DFT results

crystal, symmetry, case, experiment, method, V/N [Å³ per atom]
Mg3SnZn2, No. 123, -, -, PBEsol, 19.3
MnSn4, No. 229, -, -, LDA, 23.8
hexagonal Ni3Sn, -, +1.2% [1-100] uniaxial strain, unstrained Ni3Sn (P63/mmc): volume = 12.89 Å³/atom (diffraction), MACE-MPA-0 (machine-learned potential), 13.0
SnGe4Se4Te, R3m, +1.5% biaxial strain in the (0001) plane, -, r²SCAN, 25.6
F2OSeY2, No. 166, -, -, r²SCAN, 15.6
K3BrI2, P-3m1, -, -, HSE06, 42.6
Co2PdSn4, No. 166, -, -, r²SCAN, 18.8
wurtzite ZnTe, P63mc, +3% uniaxial strain along [0001], unstrained ZnTe (P63mc): volume = 27.59 Å³/atom (diffraction), r²SCAN, 29.1
GeSi5C2, Amm2, at 4.5 GPa, -, GFN1-xTB (tight binding), 15.9
orthorhombic tridymite (SiO2), C2221, -2% biaxial strain in the (100) plane, unstrained SiO2 (C2221): volume = 15.08 Å³/atom (diffraction), rigid-ion Morse (force field), 14.4
zinc-blende OZn, -, "(110) biaxial strain, ε = -1.6%", "unstrained OZn (P63mc): volume = 11.90 Å³/atom (293 K, diffraction)", MACE-MPA-0 (machine-learned potential), 12.2
Ag5Sn, No. 155, "(10-10) biaxial strain, ε = +1.2%", -, r2SCAN+D3(BJ)-ATM, 18.2
ordered NaLaS0.5Se1.5, No. 156, -, -, r²SCAN, 28.5
BrCl3Sn, No. 31, at 4.5 GPa, -, LDA, 23.7
Ca3Mn2O5, No. 71, -, -, r²SCAN, 12.4
YC3O6H3, No. 160, -, -, r²SCAN, 9.4
PbTa2, No. 139, -, -, HSE06, 19.6
InAlP2, P3m1, at 2 GPa, -, r²SCAN, 22.4
wolframite-type O4ScTa, No. 13, -, -, r²SCAN, 11.6
wurtzite InP, P63mc, -, InP (F-43m): volume = 25.27 Å³/atom (diffraction), SCAN+rVV10, 25.3
Al2Se3, No. 148, -, Al2Se3 (Cc): volume = 24.63 Å³/atom (diffraction), LAK, 21.3
At3In2, No. 141, -, -, HSE06, 41.6
hexagonal diamond Si, P63/mmc, +1% uniaxial strain along [0001], unstrained Si (Fd-3m): volume = 20.02 Å³/atom (diffraction), modified Tersoff (force field), 20.1
hR24-WB3, R-3m, -, -, vdW-DF3-opt1, 9.1
ordered MgS0.25Se0.75, No. 221, at 9 GPa, -, PET-OMAD-S (machine-learned potential), 17.5
Mo3Nb5, No. 123, at 1.5 GPa, -, r²SCAN, 16.9
ordered SrLuCuSe1.5S1.5, No. 8, -1.5% [010] uniaxial strain, -, PBEsol, 21.4
Al2CaRu, No. 123, -, -, PET-OMAD-S (machine-learned potential), 17.8
ordered Mg0.5Hg0.5Te, No. 31, at 1 GPa, -, HISS, 33.3
AsGa4NPSb, No. 82, -, -, HSE06, 19.8
Al4N3P, No. 8, -, -, r2SCAN-L, 12.4
La4PAsSb2, P2/m, +1% uniaxial strain along [001], -, PBEsol, 30.5